formula  space group  system  functional  remark  result  observed
ZnPb2SnTe4  P2/m  -  DFT (r2SCAN)  -  volume 31 Å³/atom  -
chalcopyrite AgGaTe2  -  +1.5% (001) biaxial strain, out-of-plane dimension fixed  hybrid DFT (HSE06)  -  calculated band gap 1.1 eV  unstrained AgGaTe2 (chalcopyrite, I-42d): band gap = 1.32 eV (300 K)
rhombohedral ScInGaAlSe6  R3, #146  -  DFT (r2SCAN)  -  hole mass (harmonic mean over directions) 0.474 m_e; shear modulus (Hill average) 17.23 GPa; Young's modulus (Hill average) 45.91 GPa; elastic constant C11 78.87 GPa; elastic constant C12 39.78 GPa  -
rhombohedral Zn7S2Se2Te3  R3m, #160  -  hybrid DFT (HSE06)  -  calculated smallest direct gap 1.319 eV  -
monoclinic Ge2Se5  C2/m, #12  -  SCAN  -  volume 26 Å³/atom  -
orthorhombic ordered Ta0.5Nb0.5N  Imm2, #44  -3% (001) biaxial strain, out-of-plane dimension fixed  vdW-DF2  -  calculated band gap 0.3 eV  -
Ti2S  P63/mmc  -  PET-MAD-S 1.6 (machine-learned potential)  -  elastic constant C44 86.04 GPa; Poisson's ratio (Hill average) 0.253; longitudinal speed of sound in a polycrystal 7.131 km/s; transverse speed of sound in a polycrystal 4.102 km/s; elastic Debye temperature 537.6 K  -
MgBeSi2As4  I-4  -  DFT-PBEsol  -  mean electron mass 0.43 m_e  -
orthorhombic ordered Ba0.5Ca0.5Al2Se2Te2  C222, #21  -  N12  -  calculated band gap 2.1 eV  -
monoclinic C3Cl3N3  C2/c, #15  -  SevenNet-0+D3(BJ) (machine-learned potential)  -  volume 17 Å³/atom  C3Cl3N3 (Pmmn): volume = 21.63 Å³/atom (diffraction)
orthorhombic ZrSeTe  I2_12_12_1, #24  ε_[010] = -0.5%, uniaxial  GW (G₀W₀@HSE06)  -  calculated smallest direct gap 2.631 eV; median energy of the optical transitions 5.067 eV  -
orthorhombic Li2Si3O7  Pbcm, #57  ε_[100] = -1.6%, uniaxial  DFT-PBEsol  -  energy relative to the unstrained cell 0.809 meV/atom; uniaxial stress, positive in tension -1.336 GPa  -
trigonal BaTiV2O8  P-3m1, #164  -  WC  without LO-TO splitting  top optical phonon 987 cm-1  -
orthorhombic C2Cl4N3Sb  Cmcm, #63  -  r2SCAN+D3(BJ)  -  energy of formation -0.1 eV/atom  -
triclinic HfSe2I2  P-1, #2  -  vdW-DF3-opt1  doubtful: it includes the strain energy of another functional's geometry  energy of formation -1.1 eV/atom  -
triclinic SnPb5O8  P-1, #2  -  LAK  doubtful: it includes the strain energy of another functional's geometry  energy of formation -1.5 eV/atom  -
hexagonal YIr2In  P6_3/mmc, #194  -  DFT (r2SCAN)  -  density 12.32 g/cm³; mean distance to the nearest neighbour 2.688 Å; lattice constant a 4.539 Å; lattice constant c 8.885 Å; mean distance from the Ir site to its 11 nearest neighbours 2.958 Å  -
rhombohedral Mg2MoInO6  R3, #146  (0001) biaxial strain, ε = +2%  SCAN  -  net moment 0.1 μB/atom  -
tetragonal FeIrPt6  I4/mmm, #139  (001) biaxial strain, ε = +1%  PBEsol+DMFT  -  calculated band gap 0.0 eV  -
tetragonal Y2Zr2BiSb  I4mm, #107  -  MVS  -  density of states within about 0.4 eV of the Fermi level 0.873 states/eV per atom  -
rhombohedral ordered CuAl0.5In0.5O2  R-3m, #166  -  r2SCAN+D3(BJ)-ATM  doubtful  hole mass (harmonic mean over directions) 2.914 m_e  -
orthorhombic perovskite SrZrO3  Pnma, #62  +2.4% [100] uniaxial strain, lateral dimensions fixed  GLLB-SC  -  calculated smallest direct gap 6.867 eV  -
Be2GeSiAs4  I-4  -  DFT (r2SCAN)  -  calculated smallest direct gap 1.412 eV  -
1T-NbS2  -  under an applied pressure of 1.5 GPa  r2SCAN+D3(BJ)  -  volume 19 Å³/atom  -